* monoclinic La2Ni3Si2 (space group C2/m): PET-OMat-S (machine-learned potential) atomic volume 18.0 Å³/atom [measured: La2Ni3Si2 (P21/c): volume = 18.65 Å³/atom (293 K, diffraction)]
* tetragonal NaLiSeO4(100) surface (space group I-4), t_film = 13.2 Å: TASK ionisation energy 7.84 eV
* La2CrIr3P4 (space group P-4m2), neutral Cr-on-P antisite (site 1 of 3), 30-atom cell: HSE06 (remark: not the ground state) density of states within about 0.4 eV of the Fermi energy 0.289 states/eV per atom, spin polarization P close to the Fermi level -8.68 %, net spin magnetization integrated over the cell 11.62 μ_B, highest spin magnetic moment among all atomic sites 3.299 μ_B
* hexagonal La3CSb(10-10) surface (space group P63/mmc), t_film = 6.0 Å: r2SCAN calculated band gap Eg 0.00 eV